Simulation summary

PET-MAD-S 1.6 (machine-learned potential) run on YRh2GaBC [Fmm2] (remark: doubtful: the cell and its end members may not have kept one structure) finished: formation energy referenced to the I4/mmm phases of YRh2B2C and YRh2Ga2C = 0.084 meV atom⁻¹
optB88-vdW run on monoclinic BiI2SbTe2 [No. 6] finished: wavenumber of the lowest-lying optical phonon at the Brillouin zone centre (negative if imaginary) = 45.21 cm⁻¹
rev-vdW-DF2 run on tau-manganese aluminum [No. 123], (110) in-plane biaxial strain of -2.4% (remark: without LO-TO splitting) finished: highest optical phonon frequency at Γ = 358 cm⁻¹
PBEsol run on MnFeNiGa [F-43m], at 2.5 GPa finished: magnetic moment per atom = 1.00 μ_B/atom; vs experiment: MnFeNiGa (F-43m) at ambient pressure: saturation moment per atom = 0.8625 μB (5 K, SQUID magnetometry)
PBEsol run on rhombohedral Be5STe4 [No. 160], (10-10) in-plane biaxial strain of +2% finished: computed band gap = 1.38 eV
r2SCAN run on cubic CuPRu [No. 216] finished: resistivity ρ at 300 K = 14.3 μΩ·cm
LDA run on hexagonal Cu6InMg [No. 187] finished: V/N = 12.8 Å3/atom
WC run on orthorhombic GeHgLi2S2Te2 [No. 42] finished: wavenumber of the lowest-lying optical phonon at the Brillouin zone centre (negative if imaginary) = 11.04 cm⁻¹
PBEsol run on monoclinic GeMg4S3Se2 [No. 8] (remark: doubtful) finished: mean high-frequency relative permittivity = 10.75, long-wavelength refractive index n_∞ averaged over polarisation directions = 3.279
HSE06 run on cubic GaRh7 [No. 225] (remark: doubtful) finished: mean density of states in a window of roughly ±0.2 eV centred on E_F = 0.563 states/eV per atom
HSE06 run on Al3NP2 [P63mc], at 5 GPa finished: lattice constant a = 3.550 angstrom, c-axis length = 17.66 angstrom, ρ_calc = 2.702 g/cc, average nearest-neighbor distance ⟨d_NN⟩ = 2.097 angstrom, minimum distance from Al to its nearest neighbors = 1.866 angstrom, maximum first-shell Al–neighbour separation r_max = 2.325 angstrom
MACE-MPA-0 (machine-learned potential) run on cubic K2NbO6Ti [No. 225] finished: wavenumber of the lowest-lying optical phonon at the Brillouin zone centre (negative if imaginary) = -160.7 cm⁻¹
SevenNet-l3i5 (machine-learned potential) run on orthorhombic C2NiSc [No. 38] (remark: without LO-TO splitting) finished: highest optical phonon frequency at Γ = 1357 cm⁻¹
MS-PBEl run on tetragonal AgFRaS [No. 129] finished: computed minimum direct energy gap = 1.545 eV
LDA run on rhombohedral La2RhSe [No. 166] finished: E_form = -1.27 eV atom⁻¹
PBEsol run on LaZnAsO [R-3m] finished: E_form = -1.87 eV atom⁻¹